Benchmark for CNS2F5 (P-1)

Volume
- expt.: 15.72 Å³/atom (diffraction)
- calculated, HSE06+D3(BJ): 15.64 Å³/atom
- calculated, PBEsol+D3: 13.05 Å³/atom
- calculated, MACE-MPA-0+D3(BJ) (machine-learned potential): 14.64 Å³/atom
- calculated, rev-vdW-DF2: 15.1 Å³/atom
- calculated, r²SCAN+D3(BJ): 14.28 Å³/atom
- calculated, r²SCAN+D4: 14.94 Å³/atom
- calculated, rVV10: 14.73 Å³/atom
- calculated, HSE06+D3: 15.54 Å³/atom
- calculated, PET-OMAD-S+D3(BJ) (machine-learned potential): 15.55 Å³/atom
- calculated, r²SCAN+rVV10: 14.42 Å³/atom
- calculated, PET-MAD-S 1.6+D3(BJ) (machine-learned potential): 14.57 Å³/atom